w-boron nitride by DFT-PBE (remark: without LO-TO splitting) -> highest phonon wavenumber at q = 0 (without LO–TO splitting) 1114 1/cm [measured: BN (hexagonal, AA' stacking, P63/mmc): highest zone-centre phonon 1367 cm⁻¹ (infrared spectroscopy)]
InS<sub>2</sub>SbTe (Imm2) by DFT (LDA) -> calculated energy band gap 0.23 eV
Mg3Cd3Sb4 (P-42m) by DFT-PBE -> V/N 31.2 Å³ per atom
C<sub>3</sub>Si<sub>2</sub>Ti (P3m1) by DFT-r2SCAN -> density of states within about 0.2 eV of the Fermi energy 0.308 states/eV per atom
AgPb (Pm-3m) by EAM (force field) -> shear modulus (VRH average) 10.60 GPa, Young's modulus E in the Hill approximation 30.21 GPa, stiffness matrix element C11 69.56 GPa, stiffness matrix element C12 66.03 GPa, stiffness matrix element C44 27.45 GPa, polycrystalline Poisson's ratio ν (Hill average) 0.425
NaRbNbSe2 (P3m1) by DFT-PBEsol (remark: doubtful: it includes the strain energy of another functional's geometry) -> heat of formation -0.60 eV atom⁻¹
Cd<sub>2</sub>GeO<sub>6</sub>Si (R3), +0.8% uniaxial deformation along [0001] by DFT-r2SCAN -> strain energy 0.475 meV/atom, applied uniaxial stress (σ > 0 for tension) 1.756 GPa
HfTiO4 (Pnc2), +2.4% biaxial strain in the (001) plane, other dimensions held by DFT-PBE -> average nearest-neighbor distance ⟨d<sub>NN</sub>⟩ 1.951 Å, minimum first-shell coordination distance d<sub>min</sub> of O 1.874 Å, longest O–X distance (X = first-shell neighbor) 2.301 Å
HfN<sub>4</sub>Ti<sub>3</sub> (Pm-3m), using the Ti<sub>3</sub>CrN<sub>4</sub> cell parameters by vdW-DF-C09 -> density of states within about 0.2 eV of the Fermi energy 0.359 states/eV per atom
HfNb<sub>2</sub>W<sub>2</sub>Zr (Pmma) by PET-OMAD-S (machine-learned potential) -> bulk modulus B 171 GPa
Sr2TiFeO6 (Fm-3m) by DFT-r2SCAN -> mass density 5.364 g/cc, average nearest-neighbor distance ⟨d<sub>NN</sub>⟩ 2.089 Å, a 7.743 Å, avg. NN distance at the Ti site (6 neighbors) 1.948 Å
SSe<sub>3</sub>TeZn<sub>5</sub> (Imm2), (001) in-plane biaxial strain of -1.5% by Stillinger-Weber (force field) -> strain energy 3.834 meV/atom, mean biaxial stress (tension positive) -1.746 GPa